DFT results

SevenNet-l3i5+D3(BJ) (machine-learned potential) run on ordered GaTe0.5Se0.5, sheet, +2% uniaxial strain in its plane, at right angles to a shortest lattice vector (remark: without LO-TO splitting) finished: highest zone-center phonon frequency = 261 cm⁻¹
PET-OMat-S (machine-learned potential) run on AlGaInP3 [P3m1] (remark: without LO-TO splitting) finished: highest zone-center phonon frequency = 436 cm⁻¹
PBEsol run on ZrGeO4 [I-4m2], at 4 GPa (remark: without LO-TO splitting) finished: highest zone-center phonon frequency = 742 cm⁻¹ [experiment: ZrGeO4 (I41/a) at ambient pressure: highest zone-centre phonon 802 cm⁻¹ (powder, Raman spectroscopy)]
PET-OMAD-S+D3(BJ) (machine-learned potential) run on Ge3Si3N8 [R-3m] (remark: without LO-TO splitting) finished: highest zone-center phonon frequency = 923 cm⁻¹
PBE run on ordered Sn0.5Ge0.5O2 [I-4m2], +2.4% uniaxial strain along [001], other dimensions held (remark: without LO-TO splitting) finished: highest zone-center phonon frequency = 738 cm⁻¹
MACE-MPA-0 (machine-learned potential) run on Bi2CaLaO6 [Fm-3m] (remark: without LO-TO splitting) finished: highest zone-center phonon frequency = 671 cm⁻¹
PET-OMAD-S (machine-learned potential) run on K4ZnPAs [R3m] (remark: without LO-TO splitting) finished: highest zone-center phonon frequency = 397 cm⁻¹
PET-OMat-S (machine-learned potential) run on Li2MnN2 [P-3m1] (remark: without LO-TO splitting) finished: highest zone-center phonon frequency = 670 cm⁻¹
PBEsol run on rock salt scandium mononitride (remark: without LO-TO splitting) finished: highest zone-center phonon frequency = 305 cm⁻¹ [experiment: ScN (Fm-3m): highest zone-centre phonon 340.7 cm⁻¹ (film, spectroscopic ellipsometry)]
SevenNet-l3i5 (machine-learned potential) run on AuMnSi [F-43m] (remark: without LO-TO splitting) finished: highest zone-center phonon frequency = 123 cm⁻¹
PET-OMat-S (machine-learned potential) run on CoCrLi2P2 [P-4m2] (remark: without LO-TO splitting) finished: highest zone-center phonon frequency = 389 cm⁻¹
optB88-vdW run on SnZnO2 [P4mm] (remark: without LO-TO splitting) finished: highest zone-center phonon frequency = 526 cm⁻¹
PBE run on ordered CaZr0.5Hf0.5O3 [P4/mmm] (remark: without LO-TO splitting) finished: highest zone-center phonon frequency = 800 cm⁻¹
PET-MAD-S 1.6 (machine-learned potential) run on AsLaTe3 [P2_1/m] (remark: without LO-TO splitting) finished: highest zone-center phonon frequency = 202 cm⁻¹
SevenNet-0 (machine-learned potential) run on HfNbO8Zr2 [P-4m2] (remark: without LO-TO splitting) finished: highest zone-center phonon frequency = 593 cm⁻¹
LDA run on α-zirconium [P6_3/mmc] (remark: without LO-TO splitting) finished: highest zone-center phonon frequency = 169 cm⁻¹